We ran r2SCAN+rVV10 on Na2DyHoTe4 (space group P2/m) and found that its volume is 30.8 Å³ per atom.

We ran DFT (r2SCAN) on BaBr2·H2O (space group Pnma) and found that its volume is 21.3 Å³ per atom.

When ordered Ni$_{5}$Ga$_{1.5}$Al$_{1.5}$ (space group No. 6) is calculated with DFT (r2SCAN), the volume is 11.4 Å³ per atom.

When Sr$_{4}$CaMg$_{2}$ (space group No. 166) is calculated with DFT (r2SCAN), the volume is 42.9 Å³ per atom.

We ran DFT (r2SCAN) on MnRhTiTe$_{4}$ (space group No. 1) and found that its volume is 24.5 Å³ per atom.

We ran DFT (r2SCAN) on V$_{6}$Ga$_{2}$N (space group No. 139) and found that its volume is 12.7 Å³ per atom.

We ran DFT (r2SCAN) on La$_{2}$MnAl$_{3}$ (space group No. 166) and found that its volume is 22.4 Å³ per atom.

We ran r2SCAN+U on Tl$_{4}$NpO$_{5}$ (space group No. 87) and found that its volume is 19.4 Å³ per atom.

When La4AuAsS2 (space group P2/m) is calculated with r2SCAN+rVV10, the volume is 27.4 Å³ per atom.

We ran DFT (r2SCAN) on Nb$_{4}$Ge$_{2}$C (space group No. 55) and found that its volume is 15.9 Å³ per atom.

We ran DFT (r2SCAN) on Na$_{2}$Y$_{2}$O(BO$_{3}$)$_{2}$ (space group No. 14) and found that its volume is 11.4 Å³ per atom. Experiment gives it a volume of 11.49 Å³/atom (diffraction).

We ran DFT (r2SCAN) on V$_{2}$Fe$_{2}$Au (space group No. 127) and found that its volume is 13.7 Å³ per atom.

When K3Au3Bi2 (space group R-3m) is calculated with r2SCAN+rVV10, the volume is 30.0 Å³ per atom.

We ran DFT (r2SCAN) on Zn$_{3}$Ga (space group No. 139) and found that its volume is 15.1 Å³ per atom.

We ran r2SCAN+rVV10 on Na$_{3}$USb$_{3}$Se$_{8}$ (space group No. 166) and found that its volume is 27.1 Å³ per atom.

We ran r2SCAN+rVV10 on C$_{12}$H$_{17}$NO$_{3}$ (space group No. 2) and found that its volume is 7.9 Å³ per atom.

When RbKNa$_{2}$I$_{4}$ (space group No. 10) is calculated with r2SCAN+rVV10, the volume is 38.9 Å³ per atom.

When C$_{14}$H$_{10}$Cl$_{2}$Cu$_{2}$N$_{4}$ (space group No. 14) is calculated with r2SCAN+rVV10, the volume is 10.7 Å³ per atom.

We ran r2SCAN+rVV10 on Cs$_{2}$AmCl$_{4}$ (space group No. 139) and found that its volume is 37.9 Å³ per atom.

When SrAg$_{6}$Ga$_{2}$ (space group No. 123) is calculated with DFT (r2SCAN), the volume is 19.8 Å³ per atom.

We ran DFT (r2SCAN) on InTa$_{3}$(PO$_{4}$)$_{6}$ (space group No. 7) and found that its volume is 13.7 Å³ per atom.

We ran r2SCAN+rVV10 on NaPb$_{2}$PuBr$_{8}$ (space group No. 2) and found that its volume is 34.5 Å³ per atom.

We ran r2SCAN+rVV10 on C$_{16}$H$_{28}$Cl$_{6}$MnN$_{4}$ (space group No. 2) and found that its volume is 10.1 Å³ per atom.

When LaNiPt (space group No. 187) is calculated with DFT (r2SCAN), the volume is 21.1 Å³ per atom.